{"compound": "Cu5Sb", "system": "(010) film, about 8 Å thick", "method": "HISS", "work function [eV]": 4.4}
{"compound": "InRh2P", "space_group": "Pmmn, #59", "system": "neutral vacant In site, 32-atom cell, from the pure elements", "method": "PBEsol", "formation energy [eV]": 2.6}
{"compound": "Mo2Ta2Si2BC5", "space_group": "Cm, #8", "system": "close pair", "method": "rSCAN", "remark": "doubtful: it includes the strain energy of another functional's geometry", "interaction energy of the pair (negative for attraction) [eV]": -5.819}
{"compound": "SnPd2Y(10-10) slab", "space_group": "P63/mmc, #194", "system": "3.9 Å film", "expt.": "bulk SnPd2Y (Fm-3m): band gap = 0 eV (a metal, no gap)", "method": "PBEsol+DMFT", "computed band gap [eV]": 0.0}
{"compound": "Mo5Nb", "space_group": "C2/m, #12", "method": "TM", "density of states within about 0.4 eV of the Fermi level [states/eV per atom]": 0.579}
{"compound": "PdBaTe", "space_group": "P63/mmc, #194", "system": "neutral vacant Pd site, 24-atom cell", "method": "HSE06", "computed widest gap near the Fermi level [eV]": 0.803, "computed gap between filled and empty levels [eV]": 0.803}
{"compound": "Pb2MgI6", "space_group": "C2/m, #12", "method": "HISS+SOC", "computed smallest direct gap [eV]": 2.796}
{"compound": "ScYCS(11-20) slab", "space_group": "R3m, #160", "system": "3.6 Å film", "method": "HSE06", "computed smallest direct gap [eV]": 2.067}
{"compound": "AgPt5Mg6", "system": "slab cut parallel to the (001) plane, about 14 Å thick ({101} on the underlying tetragonal axes)", "method": "optB88-vdW", "work function [eV]": 4.4}
{"compound": "ZrNiCuZn", "space_group": "F-43m", "system": "Pt substituting for Ni, 1 in 8", "method": "r2SCAN", "density of states within about 0.4 eV of the Fermi level [states/eV per atom]": 0.639}
{"compound": "Ga4NPAs2", "space_group": "Amm2, #38", "system": "Si-for-As substitution, 1 in 8", "method": "LDA", "remark": "doubtful: it includes the strain energy of another functional's geometry", "substitution energy [eV]": 1.3}
{"compound": "potassium tetrafluoropalladate(II) (K2PdF4)", "space_group": "C2/m, #12", "method": "HSE06", "volume [Å³/atom]": 18}
{"compound": "SnMo3S6Se2", "space_group": "P3m1, #156", "method": "r2SCAN+rVV10", "lattice constant a [Å]": 3.311, "lattice constant c [Å]": 24.98}
{"compound": "LaAuN", "space_group": "P4/nmm", "method": "PBEsol", "formation energy [eV/atom]": -0.9}
{"compound": "Sr3BaS2H4", "space_group": "Cm, #8", "method": "r2SCAN-L", "volume [Å³/atom]": 22}
{"compound": "Zr4Ag3", "space_group": "I4/mmm", "system": "(100) surface, 5.0 Å film", "method": "r2SCAN+SOC", "remark": "doubtful: it includes the strain energy of another functional's geometry", "surface energy [J/m2]": 1.8}